Task: estimate the DFT (r2SCAN) result for tetragonal Cs4I3Cl [P4/mmm].
Answer: volume 46 Å³/atom

Q: What does r2SCAN+rVV10 give for orthorhombic Sc2GeF8 [Imm2]?
A: The density is 3.18 g/cm³, the energy above competing phases is 23 meV/atom and the cohesive energy is 5.48 eV/atom.

Q: What does r2SCANh give for tetragonal strontium lanthanum fluoride (SrLaF5) [P4/mmm]?
A: The calculated least direct gap is 7.11 eV, the density is 5.56 g/cm³ and the energy above competing phases is 100 meV/atom.

Task: estimate the DFT-PBE result for KMg4Sb3 [P4/mmm].
Answer: formation energy -0.5 eV/atom

Task: estimate the r2SCAN+rVV10 result for tetragonal dibarium ferrite [I4/mmm].
Answer: net magnetic moment 1.1 μB/atom

Q: What does HSEsol give for hexagonal potassium niobium oxide (KNbO2) [P6_3/mmc]?
A: The calculated least direct gap is 2.31 eV, the density is 5.59 g/cm³ and the energy above competing phases is -12 meV/atom.

Q: What does DFT-PBE give for hexagonal V-Pd-In compound VPdIn [P6_3/mmc]?
A: The net magnetic moment is 0.0 μB/atom.

Task: estimate the DFT (r2SCAN) result for monoclinic U3P3S [P2_1/m].
Answer: volume 22 Å³/atom

Q: What does DFT (r2SCAN) give for Mn6Au2Sn [P4/mmm]?
A: The gain of a non-collinear order over the lowest collinear one is 0.0 meV per magnetic atom, the gain of a non-collinear order with the crystal held is 0.0 meV per magnetic atom, the gain of a non-coplanar order over the lowest flat or collinear one is 0.0 meV per magnetic atom, the gain of the lowest order found, collinear or not, over the try's own is 0.0 meV per magnetic atom, the net moment per magnetic atom with spins free to turn is 0.00 μB and the magnetisation with spins free to turn is 0.00 T.

Q: What does r2SCAN+rVV10 give for trigonal platinum tin selenide (Pt2SnSe6) [P-31m]?
A: The volume is 24 Å³/atom.

Task: estimate the DFT (r2SCAN) result for KTe [I4/mcm].
Answer: volume 36 Å³/atom
In the lab, KTe (P63/mmc) shows a volume of 42.70 Å³/atom (diffraction).

Q: What does r2SCAN+rVV10 give for Mn2CrCl7 [R-3m]?
A: The density is 2.89 g/cm³, the energy above competing phases is 140 meV/atom and the cohesive energy is 3.48 eV/atom.

Q: What does r2SCAN+D4 give for rhombohedral P4S3Br2 [R3m]?
A: The formation energy is -0.2 eV/atom.

Task: estimate the r2SCAN+rVV10 result for orthorhombic indium niobium iodide (InNbI8) [Cmcm].
Answer: net magnetic moment 0.0 μB/atom

Q: What does diffusion Monte Carlo on cohesion (with LDA's fixed nodes) give for Be11C4N2 [I4/mmm]?
A: The cohesive energy by diffusion Monte Carlo is 5.05 eV per atom.

Q: What does DFT (r2SCAN) give for tetragonal calcium iron palladium oxide (CaFe2PdO5) [P4/mbm]?
A: The volume is 11 Å³/atom.

Q: What does hybrid DFT (HSE06) give for cubic rubidium lead zinc fluoride (Rb2PbZnF6) [Fm-3m]?
A: The net magnetic moment is 0.0 μB/atom.

Task: estimate the r2SCAN+rVV10 result for cubic polonium dioxide [Fm-3m].
Answer: net magnetic moment 0.0 μB/atom

Q: What does DFT (r2SCAN) give for monoclinic zinc zirconium tantalum oxide (ZnZrTa2O8) [P2]?
A: The density is 7.68 g/cm³, the energy above competing phases is 7 meV/atom and the cohesive energy is 6.84 eV/atom.

Task: estimate the DFT-PBE result for cubic Mg-Ir-Pd-Ga compound MgIrPdGa [F-43m].
Answer: density 10.97 g/cm³, energy above competing phases 10 meV/atom, cohesive energy 4.35 eV/atom and states at Fermi level 0.40 per eV per atom

Task: estimate the DFT-PBE result for orthorhombic silver lanthanum manganese oxide (AgLaMn2O6) [Imma].
Answer: volume 12 Å³/atom

Q: What does hybrid DFT (HSE06) give for tetragonal sodium thallium magnesium fluoride (NaTlMg2F6) [P4/mmm]?
A: The calculated least direct gap is 5.65 eV.

Task: estimate the DFT (r2SCAN) result for orthorhombic lutetium hafnate [Ama2].
Answer: calculated band gap 4.2 eV

Q: What does G0W0@r2SCAN, before the exciton give for tetragonal barium zirconium nitride (BaZrN2) [P4/nmm]?
A: The calculated band gap by G0W0, before the exciton is 2.18 eV.

Task: estimate the DFT (r2SCAN) result for rhombohedral lead metasilicate [R-3].
Answer: net magnetic moment 0.0 μB/atom

Task: estimate the hybrid DFT (HSE06) result for tetragonal Nd2AlO3N [I4mm] (remark: 4f levels left out).
Answer: calculated band gap 2.0 eV

Q: What does DFT (r2SCAN) give for triclinic BiB2O3F3 [P1]?
A: The net magnetic moment is 0.0 μB/atom.

Q: What does G0W0 with the Bethe-Salpeter equation (from r2SCAN) give for cubic rubidium potassium indium hydride (Rb2KInH6) [Fm-3m]?
A: The energy of the lowest direct exciton by G0W0 and the Bethe-Salpeter equation is 3.80 eV and the calculated binding energy of the exciton that the optical gap counts is 0.66 eV.

Q: What does hybrid DFT (HSE06) give for cubic Cs2GeBr6 [Fm-3m]?
A: The calculated band gap is 1.8 eV.

Task: estimate the r2SCAN+U result for orthorhombic potassium titanium fluoride (K2Ti3F11) [Amm2].
Answer: formation energy -3.5 eV/atom

Task: estimate the HSE06 with spin-orbit coupling result for CaLu2Ag2S5 [R3m].
Answer: calculated band gap 2.4 eV

Task: estimate the hybrid DFT (HSE06) result for HgGa4Sb4Se [R3m].
Answer: calculated least direct gap 0.46 eV, density 5.98 g/cm³ and energy above competing phases 6 meV/atom